{"compound": "CdGeP2", "space_group": "#160", "method": "PET-MAD-S 1.6 (machine-learned potential)", "average volume per atom [Å^3/atom]": 23.2, "measured": "CdGeP2 (I-42d): volume 22.15 Å³/atom (diffraction)"}
{"compound": "Hf3TiC3N", "space_group": "#160", "system": "(0001) biaxial strain, ε = +1%", "method": "GGA-PBE", "average volume per atom [Å^3/atom]": 12.0}
{"compound": "SnGe2N4", "space_group": "#6", "method": "MACE-MPA-0 (machine-learned potential)", "average volume per atom [Å^3/atom]": 14.1}
{"compound": "Zn2CaP2", "space_group": "#164", "system": "(0001) biaxial strain, ε = +2%", "method": "PET-MAD-S 1.6 (machine-learned potential)", "average volume per atom [Å^3/atom]": 19.6, "measured": "unstrained Zn2CaP2 (P-3m1): volume 19.31 Å³/atom (diffraction)"}
{"compound": "L12 FePd3", "system": "(001) biaxial strain, ε = +1.2%", "method": "PET-OMat-S (machine-learned potential)", "average volume per atom [Å^3/atom]": 14.8}
{"compound": "In3P2As", "space_group": "#119", "method": "GGA-PBEsol", "average volume per atom [Å^3/atom]": 26.3}
{"compound": "Pb4Sn2Ta2O13", "space_group": "Imm2", "method": "GGA-PBEsol", "average volume per atom [Å^3/atom]": 14.3}
{"compound": "MgI2", "space_group": "#166", "system": "(0001) biaxial strain, ε = +3%", "method": "PET-OMat-S+D3(BJ) (machine-learned potential)", "average volume per atom [Å^3/atom]": 35.0, "measured": "unstrained MgI2 (P-3m1): volume 34.18 Å³/atom (150 K, diffraction)"}
{"compound": "wurtzite InN", "space_group": "#186", "method": "r²SCAN+D4", "average volume per atom [Å^3/atom]": 15.5, "measured": "volume 15.39 Å³/atom (diffraction)"}
{"compound": "RuTi", "space_group": "#129", "method": "r²SCAN+rVV10", "average volume per atom [Å^3/atom]": 14.8, "measured": "RuTi (Pm-3m): volume 14.42 Å³/atom (diffraction)"}
{"compound": "Ba2Sr2Sn3Si5", "space_group": "Cm", "method": "GGA-PBE", "average volume per atom [Å^3/atom]": 28.9}
{"compound": "InLiO2", "space_group": "#141", "method": "PET-OMAD-S (machine-learned potential)", "average volume per atom [Å^3/atom]": 10.9}